Simulation summary

Task: estimate the LDA result for Ti2N in P-3m1.
Answer: average DOS within approximately ±0.2 eV of the Fermi level 1.050 states/eV per atom and mean magnitude of the group velocity on the Fermi surface 2.178 10⁵ m/s

Task: estimate the LDA result for 1T-PdSe2 in P-3m1 (at 15 GPa).
Answer: average DOS within approximately ±0.2 eV of the Fermi level 0.400 states/eV per atom and mean magnitude of the group velocity on the Fermi surface 6.492 10⁵ m/s

Q: What does LDA give for Pd5GaP in No. 123?
A: The average DOS within approximately ±0.2 eV of the Fermi level is 0.120 states/eV per atom.

Task: estimate the AM05 result for Ni2CuGa in P4/mmm.
Answer: average DOS within approximately ±0.2 eV of the Fermi level 0.296 states/eV per atom

Q: What does HSE12+SOC give for YRu2GeSi in I4mm (+2% biaxial strain in the (001) plane) (remark: doubtful: the average over energy may be far from the value at the Fermi level itself, and can even change the other way)?
A: The average DOS within approximately ±0.2 eV of the Fermi level is 0.324 states/eV per atom.

Q: What does GGA-PBEsol give for InGa2BAs4 in No. 160 ((0001) in-plane biaxial strain of -2.4%)?
A: The average DOS within approximately ±0.2 eV of the Fermi level is 0.044 states/eV per atom, the strain energy is 12.10 meV/atom and the mean biaxial stress (tension positive) is -3.863 GPa.

Q: What does HSE06 give for CdAl4N4Te in No. 160?
A: The average DOS within approximately ±0.2 eV of the Fermi level is 0.112 states/eV per atom.

Q: What does HSE06 give for ZrRh2Li in P4/mmm?
A: The average DOS within approximately ±0.2 eV of the Fermi level is 0.342 states/eV per atom, the mean magnitude of the group velocity on the Fermi surface is 6.650 10⁵ m/s, the shear modulus (VRH average) is 62.97 GPa, the Young's modulus E in the Hill approximation is 166.2 GPa, the elastic constant C11 is 210.0 GPa and the elastic constant C12 is 106.1 GPa.

Task: estimate the GGA-PBEsol result for Ta2ZrAsP2 in Amm2.
Answer: average DOS within approximately ±0.2 eV of the Fermi level 0.737 states/eV per atom, shear modulus (VRH average) 98.81 GPa, Young's modulus E in the Hill approximation 250.0 GPa, free-carrier plasma energy averaged over all directions 3.034 eV, orientation-averaged ρλ product 15.91 10⁻¹⁶ Ω m² and Poisson's ratio (Voigt–Reuss–Hill average) 0.265

Task: estimate the BLYP result for NiRh2Ga3 in No. 123.
Answer: average DOS within approximately ±0.2 eV of the Fermi level 0.515 states/eV per atom

Task: estimate the r²SCAN result for NbCu2 in I4/mmm (on the lattice of NbNi2).
Answer: average DOS within approximately ±0.2 eV of the Fermi level 0.636 states/eV per atom and mean magnitude of the group velocity on the Fermi surface 3.835 10⁵ m/s

Q: What does optB88-vdW give for B19 NbPt?
A: The average DOS within approximately ±0.2 eV of the Fermi level is 0.884 states/eV per atom and the mean magnitude of the group velocity on the Fermi surface is 3.996 10⁵ m/s.

Q: What does LDA give for ordered CdS0.25Se0.75 in No. 47 (constrained to the Sn4SSe3 lattice)?
A: The average DOS within approximately ±0.2 eV of the Fermi level is 0.394 states/eV per atom.

Task: estimate the LDA (VWN) result for NaZrS2 in No. 166.
Answer: average DOS within approximately ±0.2 eV of the Fermi level 0.410 states/eV per atom and mean magnitude of the group velocity on the Fermi surface 5.004 10⁵ m/s

Task: estimate the HSE06 result for AuCu3-type lanthanum tristannide (remark: doubtful).
Answer: average DOS within approximately ±0.2 eV of the Fermi level 0.489 states/eV per atom

Task: estimate the r²SCAN result for MoGaSb in No. 107 (constrained to the MoAlSb lattice).
Answer: average DOS within approximately ±0.2 eV of the Fermi level 0.122 states/eV per atom, free-carrier plasma energy averaged over all directions 1.577 eV, in-plane Drude plasma frequency 1.479 eV, ħω_p,c 1.756 eV, orientation-averaged ρλ product 82.15 10⁻¹⁶ Ω m² and in-plane ρλ product 90.66 10⁻¹⁶ Ω m²

Task: estimate the GGA-PBEsol result for Li2Zn3 in No. 164.
Answer: average DOS within approximately ±0.2 eV of the Fermi level 0.381 states/eV per atom

Task: estimate the r²SCAN result for tantalum disilicide in No. 129 (constrained to the TaGe2 lattice).
Answer: average DOS within approximately ±0.2 eV of the Fermi level 0.404 states/eV per atom, free-carrier plasma energy averaged over all directions 4.098 eV, in-plane Drude plasma frequency 4.470 eV, ħω_p,c 3.228 eV, orientation-averaged ρλ product 15.45 10⁻¹⁶ Ω m² and in-plane ρλ product 13.41 10⁻¹⁶ Ω m²
Measurements on unstrained TaSi2 (P6222) find a plasma energy of 3.45 eV (optical) and a plasma energy of 2.6 eV (Drude fit to optical constants).

Q: What does LDA give for Nb3Se2Te4 in No. 156?
A: The average DOS within approximately ±0.2 eV of the Fermi level is 1.017 states/eV per atom.

Q: What does GGA-PBEsol give for hcp Fe in P63/mmc (+1.5% biaxial strain in the (11-20) plane, other dimensions held)?
A: The average DOS within approximately ±0.2 eV of the Fermi level is 1.258 states/eV per atom, the mean magnitude of the group velocity on the Fermi surface is 3.624 10⁵ m/s, the strain energy is 10.26 meV/atom and the mean biaxial stress (tension positive) is 11.04 GPa.

Task: estimate the GGA-PBEsol result for NiIr2 in No. 164.
Answer: average DOS within approximately ±0.2 eV of the Fermi level 1.307 states/eV per atom, mean magnitude of the group velocity on the Fermi surface 3.904 10⁵ m/s, shear modulus (VRH average) 181.3 GPa, Young's modulus E in the Hill approximation 460.5 GPa, elastic constant C11 629.6 GPa and elastic constant C12 225.0 GPa

Task: estimate the LAK result for SrAg2Zn in No. 166.
Answer: average DOS within approximately ±0.2 eV of the Fermi level 0.425 states/eV per atom and mean magnitude of the group velocity on the Fermi surface 8.234 10⁵ m/s

Task: estimate the GFN1-xTB (tight binding) result for 1T-titanium disulfide in No. 164 (uniaxial strain ε = +2% along [11-20]) (remark: doubtful: it relaxed to a cell whose proportions differ from the given one's by over 8%).
Answer: average DOS within approximately ±0.2 eV of the Fermi level 1.745 states/eV per atom, mean magnitude of the group velocity on the Fermi surface 0.490 10⁵ m/s, strain energy 2.352 meV/atom and σ (uniaxial, tension positive) 1.834 GPa

Task: estimate the HSE06 result for rock salt zirconium monoxide in No. 225.
Answer: average DOS within approximately ±0.2 eV of the Fermi level 0.389 states/eV per atom and mean magnitude of the group velocity on the Fermi surface 7.574 10⁵ m/s